Computed values

Formula	Space group	Case	expt.	Theory	Remark	Result
ordered Cd0.5Hg0.5S (11-20) surface	P3m1	6.2 Å thick	-	HSE06@PBE	-	IP 6.54 eV
Co1 Ni1 Si2 V2	R3m	-	-	PBEsol	doubtful	DOS within ~0.4 eV of EF 0.723 states/eV per atom; spin polarization near EF 42.10 %
dibasic lead sulfate (Pb3SO6)	P2_1/m	-	formation enthalpy = -1373.1 kJ/mol (298 K)	MACE-MPA-0 (machine-learned potential)	doubtful: it includes the strain energy of another functional's geometry	formation energy per atom -1.49 eV/atom
Al2 B3 P5	Cm	Ti_Al (site 1 of 2), on 1 of 6 sublattice sites	-	PBE	-	calculated E_gap (HOMO-LUMO) 0.000 eV
Nb2 O10 Ta1 V1	Pm	N_O (site 3 of 10), 5% N substitution	-	LDA	doubtful: the moment doesn't fit the electron count, so bands are partly filled on this k-mesh	total spin magnetic moment of the cell 0.543 μB; largest on-site spin moment 0.207 μB
Al4 As3 N1	I-42m	-	-	rev-vdW-DF2	doubtful	directionally averaged hole effective mass (harmonic mean) 0.590 m0
Al2 Ga1 In1 N4	Cm	neutral Vac_Ga (site 2 of 2), 32-atom supercell	-	PBE0	doubtful	calculated width of the largest electronic gap close to EF 1.057 eV
Cr2 Mg1 Se4	Fd-3m	-	-	LDA	-	largest on-site spin moment 3.306 μB
ordered Cd0.2Zn0.8Se (100) surface	I-4m2	6.1 Å thick	-	PBE	doubtful: it includes the strain energy of another functional's geometry	surface energy 0.39 J m-2
Al1 N1	-	-	volume = 10.43 Å³/atom (diffraction)	r2SCAN+D3(BJ)	-	volume per atom 10.3 Å³/atom
Cd3 Hg2 S3 Se2 (11-20) surface	R3m	6.4 Å thick	-	PBE+D3(BJ)	doubtful: it includes the strain energy of another functional's geometry	surface energy 0.47 J m-2
Ca1 Sb2 Zn2	P-3m1	-	-	optB86b-vdW	-	DOS within ~0.2 eV of EF 0.045 states/eV per atom
As1 F1 Sr2	P4/mmm	at a (001) biaxial strain of -3%, indices referred to the ordered structure's axes	-	PBE+D3(BJ)	-	calculated E_gap (HOMO-LUMO) 0.089 eV
S4 Sn3 Te2	P3m1	-	-	PBE+D3	-	volume per atom 26.3 Å³/atom
Mo2 Re1 S3 Se3	Cm	2D sheet, N = 2 layers	-	optB88-vdW	doubtful	WF 4.10 eV
Ca3 Ge1 S1	Imma	-	-	PBEsol	-	density 2.712 g/cc; mean NN distance 2.743 Å; unit-cell edge length a 7.226 Å; lattice parameter b 10.56 Å; lattice parameter c 7.221 Å; S–neighbour distance averaged over the 6 closest atoms 2.711 Å
RuIrZnSn	P4mm	(110) surface, 8.8 Å film	-	PET-MAD-S 1.6 (machine-learned potential)	-	surface energy 1.51 J m-2
Ba2 Ge2 In1 Mg1	Pmm2	-	-	r²SCAN	-	DOS within ~0.4 eV of EF 0.412 states/eV per atom
ordered SiSe1.5S0.5	-	2D sheet	-	PBE	-	highest Gamma-point phonon wavenumber of the calculated cell 512.4 cm-1; mixing energy relative to isostructural SiS2 and SiSe2 sheets 2.914 meV/atom
Al1 H1 Sn1 Sr1	P3m1	Si_Sn, on 1 of 9 sublattice sites	-	TPSS	doubtful: it includes the strain energy of another functional's geometry	ΔE_sub 0.10 eV
MnFeAl2	P4/mmm	(110) surface, 4.0 Å film	-	PBEsol	-	total magnetic moment per atom 1.20 μB/atom
C2 Ta1 Zr1	R-3m	neutral Vac_Ta, 28-atom supercell	-	PBE	-	DOS within ~0.4 eV of EF 0.256 states/eV per atom
Cl1 Sb1 Sn2	R-3m	-	-	PBE	-	unit-cell edge length a 4.486 Å; lattice parameter c 21.26 Å
Cd2 Hg1 S1 Te2 (010) surface	Imm2	8.9 Å thick	-	PBEsol	-	electron affinity (EA) 4.45 eV
rhombohedral In2O3 (0001) surface	-	9.7 Å thick	bulk In2O3 (cubic, Ia-3): band gap = 2.8 eV	PBEsol+D3(BJ)	-	calculated smallest direct gap 1.425 eV
ordered W0.5Mo0.5Si2 (100) surface	C2/m	7.8 Å thick	-	PBEsol	-	WF 4.52 eV
Hf4 O20 S1 Te3	Pm	-	-	PBE	doubtful	directionally averaged hole effective mass (harmonic mean) 1.910 m0
HfGeTe4	Cmc21	(110) surface, 11.5 Å film	-	PBE	-	surface energy 0.50 J m-2
As2 Ga3 P1 (100) surface	I-4m2	5.9 Å thick	-	PBEsol	-	surface energy 0.79 J m-2
cubic WO3	-	neutral Vac_O, O-rich environment, 32 atoms per supercell	-	PBE	-	formation energy 3.33 eV
C6 Si5 Sn1	P3m1	neutral C_i, 48-site supercell, all Δμ = 0 relative to the elemental phases	-	PET-OMat-S (machine-learned potential)	-	formation energy 4.92 eV
O3 Ti1 Y1	R3c	-	-	optB88-vdW	doubtful: it includes the strain energy of another functional's geometry	formation energy per atom -3.66 eV/atom